DFT results

TiAg2In (P2/m), keeping the ZrAg2In lattice by BEEF-vdW => electronic DOS in a window of about ±0.2 eV centered on the Fermi energy 0.781 states/eV per atom, Fermi velocity averaged over the Fermi surface 3.277 10⁵ m/s
HfZrS2Te2 (P-3m1), +0.5% isotropic strain within the (0001) plane by rVV10 (remark: without LO-TO splitting) => highest-frequency Γ mode without LO–TO splitting 292 cm^-1
NbIrPb (F-43m), on the lattice of NbIrSn by N12-SX => computed Eg 1.5 eV
CuAu2AsS4 (I-42m) by r²SCAN+SOC => E_form 0.0 eV/atom
stannite-type copper cadmium tin selenide by PET-OMAD-S+D3(BJ) (machine-learned potential) => directionally averaged lattice thermal conductivity κL at 300 K 3.711 W/mK, κph(300 K) perpendicular to the c axis 3.991 W/mK, c-axis phonon thermal conductivity κph at T = 300 K 3.151 W/mK, average lattice thermal conductivity of the isotopically pure crystal at 300 K 3.749 W/mK [lab value: thermal conductivity 1.01 W/(m K) (stannite, 298 K), thermal conductivity 2.9 W/(m K) (polycrystal, 295 K, laser flash)]
Al5P2As2Bi (R3m), -1.5% isotropic strain within the (0001) plane by DFT-PBEsol (remark: without LO-TO splitting) => highest-frequency Γ mode without LO–TO splitting 445 cm^-1
Cu2GaBS4 (I-42m) by MACE-MPA-0 (machine-learned potential) => bulk modulus B 89 GPa
NaAgTiF6 (P312) by r²SCAN+D3(BJ)-ATM => cell volume per atom 14 Å3/atom
Cd2Zn3S4Se (R3m) by Stillinger-Weber (force field) => bulk modulus B 78 GPa
In7PAs6 (R3m), uniaxial [11-20] strain of +2%, laterally clamped by DFT (LDA) => computed Eg 0.0 eV
Au2Al2Se3S (Pm) by PBEsol+D3(BJ) (remark: doubtful: it relaxed to a cell whose proportions differ from the given one's by over 8%) => E_form -0.5 eV/atom
HgPb2Cl4 (C2/m) by DFT-r2SCAN => cell volume per atom 36 Å3/atom
AlTe (Fm-3m) by SCAN => cell volume per atom 25 Å3/atom
Cd5ZnS4Te2 (Cm) by rev-vdW-DF2 (remark: doubtful: the gap is so narrow that the bands may be inverted) => reciprocal of the direction-averaged inverse hole effective mass 0.167 m₀
Cs2MgPbSe2S2 (C2) by DFT-r2SCAN (remark: doubtful) => me* 1.47 m₀
indium monoxide (InO) (I4/mmm), at p = 4 GPa by DFT-HSE06 => computed direct band gap 1.936 eV
AgCuAl (Ama2) by WC => electronic DOS in a window of about ±0.2 eV centered on the Fermi energy 0.259 states/eV per atom
La2PTe (R-3m), on the lattice of La2AsTe by DFT-r2SCAN => minimum optical phonon frequency ω_min at the Γ point (imaginary modes negative) 92.89 cm^-1, phonon contribution to the basal-plane electrical resistivity at 300 K 31.59 μΩ-cm, phonon resistivity ρph parallel to c at T = 300 K 53.45 μΩ-cm, e-ph coupling constant 0.303, electron mean free path λ (300 K) 6.849 nm
ScRh3C (Pm-3m) by DFT-r2SCAN (remark: without LO-TO splitting) => highest-frequency Γ mode without LO–TO splitting 402 cm^-1
Hf3C2N (P-3m1) by DFT-r2SCAN => electronic DOS in a window of about ±0.2 eV centered on the Fermi energy 0.148 states/eV per atom, Drude plasma energy ħω_p averaged over directions 5.472 eV, basal-plane Drude plasma energy ħω_p 5.985 eV, Drude plasma energy ħω_p along the c axis 4.266 eV, direction-averaged ρλ 16.16 10⁻¹⁶ Ω m², product of resistivity and electron mean free path in the ab plane 13.53 10⁻¹⁶ Ω m²
CaCu4Sb2 (R-3m) by MACE-MPA-0 (machine-learned potential) => E_form -0.2 eV/atom
TiVWSi6 (Fmm2) by PET-MAD-S 1.6 (machine-learned potential) => minimum optical phonon frequency ω_min at the Γ point (imaginary modes negative) 137.6 cm^-1
ScGa2AlN4 (P3m1), -3% isotropic strain within the (0001) plane by PBEsol on HSE06 bands+SOC => 300 K electron mobility averaged over x, y and z 33.97 cm2/V·s, average electron mobility μe parallel to the strain plane at 300 K 50.81 cm2/V·s, electron drift mobility at 300 K, perpendicular to the strain plane 0.288 cm2/V·s, isotropically averaged hole mobility (T = 300 K) 27.98 cm2/V·s, average hole drift mobility in the plane of strain at 300 K 41.94 cm2/V·s, hole drift mobility perpendicular to the plane of strain (T = 300 K) 0.047 cm2/V·s
InGa2AlN2As2 (Cm) by SevenNet-0 (machine-learned potential) (remark: doubtful: it relaxed to a cell whose proportions differ from the given one's by over 8%) => bulk modulus B 60 GPa
WPd3 (I4/mmm) by DFT-PBEsol => cell volume per atom 15 Å3/atom
ScIrCu6 (Fm-3m) by DFT-HSE06 (remark: doubtful: it includes the strain energy of another functional's geometry) => E_form 0.0 eV/atom
strontium hafnate (SrHfO3) (Cmcm) by DFT-r2SCAN => total (electronic + ionic) dielectric constant 36 [lab value: SrHfO3 (Pnma): static permittivity 19 (approximate value)]
Zr2AlSb3 (P-4m2) by DFT-r2SCAN => phonon contribution to the basal-plane electrical resistivity at 300 K 21.99 μΩ-cm, phonon resistivity ρph parallel to c at T = 300 K 164.0 μΩ-cm, e-ph coupling constant 0.369, electron mean free path λ (300 K) 8.310 nm
ZrMoSe2Te2 (P3m1) by DFT (LDA) => electronic DOS in a window of about ±0.2 eV centered on the Fermi energy 0.365 states/eV per atom
Zr3GeSn2 (P3m1) by DFT-r2SCAN => E_form -0.2 eV/atom
Y6Pt3Al2Ga (C2) by DFT-HSE06 => E_form -1.0 eV/atom
InRhTe2 (R-3m) by DFT-r2SCAN => E_form -0.2 eV/atom